With r2SCAN, we obtain for pyrochlore Lu2V2O7 [Fd-3m] (at 6 GPa) (remark: doubtful: the average over energy may be far from the value at the Fermi level itself, and can even change the other way) a DOS near EF (about ±0.4 eV) of 0.225 states/eV per atom. Calculations on Cs2PbTe2 [Ibam] (+1.2% biaxial strain in the (001) plane) with HSE06 (remark: doubtful) yield a hole conductivity effective mass (directional harmonic mean) of 4.774 m_0. Calculations on HfNi₃Si₄ [#6] with PET-OMat-S (machine-learned potential) yield a ΔEf of -0.42 eV atom⁻¹. With LDA, we obtain for Al₄P₃As [#160] an electron band mass of 0.31 m_0. With PET-OMAD-S (machine-learned potential), we obtain for HfRhGe [Pnma] a ΔEf of -0.94 eV atom⁻¹. Calculations on Cr₂Br₇Cl [#8] (on the lattice of Mo2Br7Cl) with r2SCAN+rVV10 yield a total magnetic moment per atom of 0.40 Bohr magnetons per atom. Calculations on PF3 [P63] (at 1 GPa) with DD-r2SCANH yield a calculated energy band gap of 10.53 eV. With r2SCAN, we obtain for Mn₂ZnAu₃ [#65] (remark: doubtful: it includes the strain energy of another functional's geometry) a ΔEf of -0.27 eV atom⁻¹. With BLYP, we obtain for beta′-TiCu₄ a DOS near EF (about ±0.2 eV) of 0.513 states/eV per atom. Calculations on MgC₂ [#136] (+1.5% biaxial strain in the (100) plane) with PBEsol yield an electron band mass of 0.43 m_0. Calculations on Mn₂C [#58] (+0.8% uniaxial strain along [010]) with PBEsol yield a DOS near EF (about ±0.2 eV) of 1.208 states/eV per atom, a spin polarisation in the vicinity of the Fermi level of 40.01 %, a largest local spin magnetic moment μ_spin of 1.563 μB, a MAE per atom (> 0 for easy axis) of -0.107 meV/atom, a Ku of -1.834 MJ/m³ and an orbital contribution to the magnetic moment of the most magnetic element of 0.006 μB. With HSE06, we obtain for InCdGaF₆ [#149] a photon energy at which the absorption coefficient reaches 10 μm⁻¹ of 4.352 eV, a reflectance (589 nm) of 5.895 %, an optical constant n at 589 nm of 1.641, an extinction coefficient at 589 nm of 0.000, an optical constant n at 193 nm of 1.674 and an extinction coefficient at 193 nm of 0.546. Calculations on C₁₂H₁₀N₂Te₂ [#1] (at 3 GPa) with rVV10 yield a lowest zone-center optical phonon frequency (negative if imaginary) of 52.89 cm⁻¹. With r2SCAN, we obtain for LaSc3O6 [Imm2] an electron band mass of 2.10 m_0. In experiments on unstrained NbS (P63/mmc), the volume is 15.42 Å³/atom (diffraction). Calculations on NiAs-type NbS (-3% uniaxial strain along [1-100]) with HSE12 yield a mean atomic volume of 15.0 Å³ per atom. With mTASK, we obtain for Mg8SeTe7 [Pmm2] (+4.5% uniaxial strain along [010]) an electron band mass of 0.37 m_0. Calculations on Sr₃In₂O₄Te₂ [#166] (on the lattice of Sr3Bi2O4Te2) with HISS+SOC yield a calculated energy band gap of 0.00 eV. With PET-OMat-S (machine-learned potential), we obtain for TaMo₂ [#227] (remark: without LO-TO splitting) a highest optical phonon frequency at Γ of 357 cm⁻¹. Calculations on Ge₇SiC₄ [#156] with PET-MAD-S 1.6 (machine-learned potential) yield a ΔEf of 0.58 eV atom⁻¹. Calculations on TlGaF₆ [#148] with r2SCAN (remark: doubtful: two programs disagree under PBEsol) yield an average nearest-neighbor distance of 1.933 Å. Calculations on Ti₂CoPd₂Si₄ [#164] (+0.8% uniaxial strain along [11-20]) with LDA yield a DOS near EF (about ±0.2 eV) of 0.571 states/eV per atom, a total energy per atom referenced to zero strain of 0.442 meV/atom and a longitudinal stress in uniaxial tension (+) or compression (−) of 1.251 GPa. With EAM (force field), we obtain for ZrAg5 [P4/mmm] a VRH shear modulus G of 25.67 GPa, a Young's modulus (Voigt–Reuss–Hill average) of 70.88 GPa, an elastic constant C11 of 129.5 GPa, an elastic constant C12 of 67.10 GPa, an elastic constant C13 of 96.71 GPa and an elastic constant C33 of 119.6 GPa. Calculations on In6AsN5 [P31m] with PBEsol yield a bulk modulus K of 115 GPa. With r2SCAN, we obtain for TaFeP [#62] a mean atomic volume of 12.5 Å³ per atom.